When ZrTi6N7 in C2/m (-1.5% biaxial strain in the (001) plane) is calculated with GGA-PBE, the density of states within about 0.4 eV of the Fermi level is 0.393 states/eV per atom.
When α-MgH2 in P42/mnm (at 4 GPa) is calculated with PW91, the hole mass (harmonic mean over directions) is 0.980 m_e.
We ran rSCAN on cubic TiBaO3 and found that its energy relative to the P4mm structure is 4.46 meV/atom.
We ran GGA-PBEsol on MgTe in P63mc, no. 186 and found that its hole mass (harmonic mean over directions) is 0.445 m_e.
When Al13V4Ge4 in F-43m, no. 216 is calculated with GGA-PBE, the largest spin moment on one atom is 0.000 μB.
We ran GGA-PBE on InSc2N3 in Immm, no. 71 (at p = 2 GPa) and found that its static dielectric constant is 46.2.
We ran GGA-PBE on Pb3CuZr5 in P63/mcm, no. 193 (at p = 0.5 GPa) and found that its lowest optical phonon at the zone centre (negative if imaginary) is 40.11 cm⁻¹.
When PaOBr3 in C2/m, no. 12 is calculated with r2SCAN+D3(BJ) (remark: without LO-TO splitting), the highest zone-center phonon is 579 cm⁻¹.
When a 2D sheet of AsSbSe3 is calculated with HSE06 hybrid DFT (remark: doubtful: the step to a band edge, which was taken from another method's bands, may not hold here), the computed band gap is 1.06 eV.
We ran r2SCAN+D3(BJ) on Te in Pm-3m, no. 221 (sheared by +1.5% between the [110] and [001] axes) (remark: doubtful: the differences between the cells may be largely numerical noise or rounding) and found that its density of states within about 0.2 eV of the Fermi level is 0.549 states/eV per atom.
We ran rev-vdW-DF2 on Ge4SSe2Te in Pm, no. 6 (-2.25% [010] uniaxial strain, lateral dimensions fixed) (remark: doubtful: the gap is so narrow that the bands may be inverted) and found that its hole mass (harmonic mean over directions) is 0.300 m_e.
When MoW in Ama2, no. 40 (+2.4% uniaxial strain parallel to [010]) is calculated with r2SCAN meta-GGA, the lattice constant a is 5.019 Å, the lattice constant b is 7.318 Å, the lattice constant c is 7.055 Å, the density is 14.34 g/cm³, the mean distance to the nearest neighbour is 2.594 Å and the shortest distance from W to its first shell of neighbours is 2.539 Å.
We ran GGA-PBEsol on Sn2AgScO6 in I-42m, no. 121 and found that its volume is 12.1 Å³ per atom.
We ran HSE06@PBE on MgCdZn2O4 in Pmm2 (-3% biaxial strain in the (100) plane, other dimensions held) and found that its computed band gap is 2.56 eV.
We ran LAK on InGaB2As4 in P4/mmm, no. 123 (remark: doubtful) and found that its density of states within about 0.2 eV of the Fermi level is 0.488 states/eV per atom.
When B2 NiSi is calculated with GGA-PBE (remark: doubtful: it includes the strain energy of another functional's geometry), the formation energy is -0.26 eV per atom. Experimentally, NiSi (Pnma) has a formation enthalpy of -86.3 kJ/mol.
We ran GGA-PBE on a sheet of W2Se3Te (+2.25% uniaxial strain in its plane, at right angles to a shortest lattice vector) (remark: doubtful) and found that its ionization energy is 5.20 eV.
When Ca2TiSnO6 in P4/mmm is calculated with PBE0, the computed smallest direct gap is 4.726 eV.
We ran SevenNet-l3i5+D3(BJ) (machine-learned potential) on AlB6N7 in Fmm2, no. 42 and found that its formation energy is -1.18 eV per atom.
We ran LAK on K2Ca2AsBi in P4mm, no. 99 and found that its lowest optical phonon at the zone centre (negative if imaginary) is 50.76 cm⁻¹.
When In2B3N3As2 in R3m (at 6 GPa) is calculated with r2SCAN+rVV10 (remark: doubtful), the density of states within about 0.2 eV of the Fermi level is 0.142 states/eV per atom.
When AlGaB2N4 in P3m1, no. 156 is calculated with GGA-PBE, the computed band gap is 2.97 eV.
We ran GGA-PBEsol on Mg2OsH6 in Fm-3m and found that its volume is 8.0 Å³ per atom.
When Al2Ga2GeO8 in C2/m, no. 12 (-2.4% uniaxial strain parallel to [001]) is calculated with GGA-PBE, the lattice constant a is 12.20 Å, the lattice constant b is 3.019 Å, the lattice constant c is 9.156 Å, the density is 4.662 g/cm³, the mean distance to the nearest neighbour is 1.821 Å and the shortest distance from O to its first shell of neighbours is 1.765 Å.
When a sheet of WMoTe4 (+0.75% uniaxial strain in its plane, at right angles to a shortest lattice vector) is calculated with PET-OMat-S (machine-learned potential), the energy relative to the unstrained cell is 0.427 meV/atom and the uniaxial stress, positive in tension is 0.532 N/m.
When Ta6GaPb in Pm-3 is calculated with PET-OMat-S (machine-learned potential), the longitudinal speed of sound in a polycrystal is 3.805 km/s, the transverse speed of sound in a polycrystal is 1.549 km/s and the elastic Debye temperature is 197.4 K.
When W2NbTaSi8 in Cmmm, no. 65 (ordered Cmmm structure with 50% unlike-atom pairs) is calculated with GGA-PBE (remark: doubtful: it includes the strain energy of another functional's geometry), the formation energy is -0.38 eV per atom.
We ran PBE+D4 on AlGa2As3 in P3m1, no. 156 (-1.6% isotropic strain within the (10-10) plane) and found that its volume is 22.3 Å³ per atom.
We ran SevenNet-0 (machine-learned potential) on magnetite (Fe3O4) in Fd-3m, no. 227 (+1.2% isotropic strain within the (001) plane) (remark: not the ground state) and found that its volume is 11.3 Å³ per atom. Measurements on unstrained Fe3O4 (Fd-3m) find a volume of 10.56 Å³/atom (diffraction).
We ran GGA-PBE on Ba2Zr7O16 in R-3 (remark: doubtful) and found that its electron effective mass is 1.82 electron masses.
We ran GGA-PBEsol on Li2Pt in P6/mmm and found that its volume is 13.2 Å³ per atom. Experimentally, Li2Pt (P6/mmm) has a volume of 13.52 Å³/atom (diffraction).
When MgMnSc4Se8 in F-43m is calculated with PBE+U, the largest spin moment on one atom is 4.540 μB.